LiNaO2V (space group Pm, no. 6) was studied in PBE, where its E_f equals -1.7 eV/atom.
Within PBE, cristobalite-type BPO4 (space group I-4) (-3% biaxial strain in the (001) plane) is found to have a V/N of 11 A^3/atom. In experiments on unstrained BPO4 (I-4), the volume is 10.38 Å³/atom (diffraction).
FeAlO3 (space group R-3) was studied in LDA, where its largest atomic spin magnetic moment equals 4.063 μB.
C4Ta3Ti (space group Pmmm, no. 47) was studied in PBE (remark: doubtful: the k-mesh, or the interpolation on it, may be too coarse), where its electronic density of states near the Fermi level (within about 0.2 eV) equals 0.334 states/eV per atom.
HfSiV2 (space group Fm-3m, no. 225) was studied in PET-OMat-S (machine-learned potential), where its isotropic shear modulus μ (Hill approximation) equals 32.44 GPa, its Young's modulus (Voigt–Reuss–Hill average) equals 90.48 GPa, its elastic tensor component C11 equals 152.3 GPa, its elastic tensor component C12 equals 138.3 GPa, its elastic tensor component C44 equals 77.71 GPa and its Poisson's ratio (Voigt–Reuss–Hill average) equals 0.395.
Within PBEsol, HfNbO6Sr2 (space group P4/mmm, no. 123) is found to have an electronic density of states near the Fermi level (within about 0.2 eV) of 0.224 states/eV per atom.
MgTe2Zn (space group P-4m2, no. 115) ((110)-plane biaxial strain: +0.8%) was studied in PBE+D3(BJ), where its mh* (harmonic average over directions) equals 0.281 m0.
Within LDA, GeO6Pb2Zr (space group Amm2, no. 38) (remark: doubtful: it includes the strain energy of another functional's geometry) is found to have an E_f of -2.3 eV/atom.
AlN3Sc2 (space group P-3m1, no. 164) (under uniaxial strain of +1.2% in the [0001] direction) was studied in PBE, where its mh* (harmonic average over directions) equals 0.429 m0, its strain energy per atom equals 1.973 meV atom⁻¹ and its σ_uniaxial (tensile > 0) equals 5.229 GPa.
AlBaSi (space group P-6m2, no. 187) was studied in vdW-DF2, where its electronic density of states near the Fermi level (within about 0.2 eV) equals 0.537 states/eV per atom and its mean magnitude of the group velocity on the Fermi surface equals 4.510 10⁵ m/s.
CGeSi2 (space group P-4m2, no. 115) was studied in PBEsol, where its E_f equals 0.3 eV/atom.
As3Ga4P (space group Amm2, no. 38) (under uniaxial strain of +3.6% in the [100] direction) was studied in GFN1-xTB (tight binding), where its V/N equals 24 A^3/atom.
Within rev-vdW-DF2, CuO4Sn3 (space group P4mm, no. 99) ((001)-plane biaxial strain: -1%) is found to have a lattice parameter a of 3.806 Å, a c-axis length of 9.169 Å, a theoretical density of 6.047 g/cm³, an average nearest-neighbour interatomic distance of 2.125 Å, a minimum first-shell distance around Sn of 2.232 Å and a longest Sn–neighbour distance in the first coordination sphere of 2.248 Å.
CNb (space group P63/mmc, no. 194) (same cell size and shape as NbN) was studied in MS2, where its electronic density of states near the Fermi level (within about 0.2 eV) equals 0.552 states/eV per atom.
Within r2SCAN, BaSb2 (space group P21/m) is found to have a minimum first-shell distance around Sb of 2.903 Å and a longest Sb–neighbour distance in the first coordination sphere of 2.921 Å.
S7TeW4 (space group Cm, no. 8) (under uniaxial strain of +1.6% in the [100] direction) was studied in GW (G0W0 from PBE), where its theoretical E_gap equals 1.3 eV.
Within HSE06, a 2D sheet of SSeSnZn (-2% in-plane uniaxial strain perpendicular to the shortest lattice vector) (remark: doubtful) is found to have a CBM depth below vacuum of 4.5 eV.
LaLuAl2O6 (space group I-42m) (+2% uniaxial strain along [110], other dimensions held) was studied in PBE, where its electron effective mass m* equals 0.77 m0.
N2SiZn (space group P3m1, no. 156) was studied in GW (G0W0 from PBE), where its theoretical E_gap equals 1.8 eV.
NiPtRuTi (space group P4mm, no. 99) was studied in RPBE, where its theoretical E_gap equals 0.0 eV.
LiMgSn (space group F-43m, no. 216) was studied in LDA, where its V/N equals 21 A^3/atom.
Within LDA, GeMgN2 (space group P3m1, no. 156) ((0001)-plane biaxial strain: -2.25%) is found to have a V/N of 11 A^3/atom.
Within MACE-MPA-0 (machine-learned potential), a sheet of WMoSe4 (+4% biaxial strain in its plane) (remark: without LO-TO splitting) is found to have a highest Γ-point phonon frequency of 302 cm⁻¹.
Within LDA, CdO2Zn (space group P3m1, no. 156) is found to have a softest optical mode frequency at q = 0 (negative if unstable) of 60.94 cm⁻¹.